compound, space group, functional, remark, result, expt.
hexagonal tungsten ditelluride, P63/mmc, HSE06+D3, -, calculated band gap 0.98 eV, "WTe2 (6-layer polytype, Pmn21): band gap 0.03 eV (film, doped, 2 layers, 10 K, ARPES)"
orthorhombic NaVO4H2, Pnma, DD-r2SCANH, -, calculated band gap 8.08 eV, -
−1% strained diamond (111) with a mixed 2:1 H/OH termination, -, DFT-PBEsol, counted from the hydrogen-terminated face, change in surface stress -0.340 N/m, -
orthorhombic RhTbSb, Pnma, DFT-r2SCAN, -, volumetric mass density 9.99 g/cc; energy relative to competing phases -54 meV atom⁻¹; electronic DOS g(EF) 0.47 per eV per atom, -
cubic indium oxide, -, DD-r2SCANH with spin-orbit coupling, -, "smallest vertical gap relative to the band gap Eg, both from DD-r2SCANH 0.00 eV", -
Cu2(bicyclopentanedicarboxylate)(fumarate)(dabco), -, PBE-D4, -, BE of CF4 19.6 kJ/mol; BE of NF3 17.9 kJ/mol; maximum inscribed sphere diameter 6.82 Å; restricting pore diameter 3.5 Å, -
tetragonal Ir2SrSi2(001), I4/mmm, DFT-PBE, -, WF 1.69 eV, -
monoclinic CrBrCl, Cm, r2SCAN+rVV10, -, maximum local magnetic moment 3.42 μB; spontaneous magnetization 0.00 T; energy of the lowest non-ferromagnetic order relative to the ferromagnetic state -21 meV per magnetic atom, -
Pd3Hf (L12) at Hf richness 0.73, -, "PBE (five facets)", -, percentage of {100} facets 18.3 %; dominant facet fraction 77.3 %; work function spread 129 meV; averaged surface stress 1.71 N/m, -
rhombohedral CuYOS, R-3m, DFT-r2SCAN, -, net spin moment 0.00 μB per atom, -
rhombohedral PtLa2Ge, R-3m, DFT-r2SCAN, -, V/N 28.9 Å³ per atom, -
tetragonal TcNa3O5, P4/nmm, DFT-HSE06, -, calculated band gap 2.93 eV, -